Calculated properties

1. Sn₄Cu (Ccce): r²SCAN cell volume per atom 24.0 A^3/atom
2. SrNiF6 (R-3m): r²SCAN cell volume per atom 12.1 A^3/atom; vs observed: volume 12.02 Å³/atom (diffraction)
3. La2CrCoO6 (R-3): HSE03 cell volume per atom 11.7 A^3/atom
4. NiCuAg₈ (Cmmm): MACE-MPA-0 (machine-learned potential) cell volume per atom 16.7 A^3/atom
5. cubic pyrochlore calcium pyrotantalate, at 2.5 GPa: LAK cell volume per atom 13.0 A^3/atom; vs observed: Ca2Ta2O7 (Fd-3m) at ambient pressure: volume 12.67 Å³/atom (diffraction)
6. CdGeTeO6 (P312): GGA-PBEsol cell volume per atom 12.0 A^3/atom
7. ZrPtPdZn (I-4m2): PET-OMat-S (machine-learned potential) cell volume per atom 16.4 A^3/atom
8. AuNb₆Ta (Pm-3): MACE-MPA-0 (machine-learned potential) cell volume per atom 18.2 A^3/atom
9. Au2HgSiSSe3 (Cm): HSE cell volume per atom 26.3 A^3/atom
10. CSe (P2₁3): rev-vdW-DF2 cell volume per atom 23.2 A^3/atom
11. Hf₂N₂O (I4/mmm): OFR2 cell volume per atom 17.1 A^3/atom
12. Rb3K3Hg3Te2Se (Imm2), at 4 GPa: GGA-PBEsol cell volume per atom 29.5 A^3/atom
13. CsCl-type cobalt monoaluminide, biaxial ε_∥ = +1%, (111) plane: GGA-PBEsol cell volume per atom 11.4 A^3/atom
14. BaRhIrAl2 (I-4m2): r2SCAN+rVV10+SOC cell volume per atom 20.6 A^3/atom
15. titanium(II) oxide (P-62m), biaxial ε_∥ = -0.8%, (10-10) plane: LDA cell volume per atom 9.7 A^3/atom; vs observed: unstrained TiO (Fm-3m): volume 9.89 Å³/atom (diffraction)
16. Ge3C (P63mc): HISS cell volume per atom 16.7 A^3/atom
17. VAuGa (P-62m): HSE (remark: not the ground state) cell volume per atom 16.8 A^3/atom
18. beryllium monosulfide (P4₂/mnm): rVV10 cell volume per atom 15.3 A^3/atom
19. Al₂PdPt₂Zr₃Mg (Amm2): r²SCAN cell volume per atom 18.1 A^3/atom
20. Zn₂SnCdTe₄ (C2/m), biaxial ε_∥ = +3%, (010) plane: PET-OMat-S (machine-learned potential) cell volume per atom 28.0 A^3/atom
21. GaAlAsN (Pmc21): PET-OMAD-S (machine-learned potential) cell volume per atom 15.9 A^3/atom
22. NiTiSb (P4/nmm): GGA-PBEsol cell volume per atom 16.2 A^3/atom; vs observed: NiTiSb (F-43m): volume 16.87 Å³/atom (diffraction)
23. aluminum orthoarsenate (P2/c): LDA cell volume per atom 8.7 A^3/atom; vs observed: AlAsO4 (P3121): volume 13.66 Å³/atom (diffraction)
24. SnPb₂MgSe₄ (P2/m): vdW-DF3-opt1 cell volume per atom 26.2 A^3/atom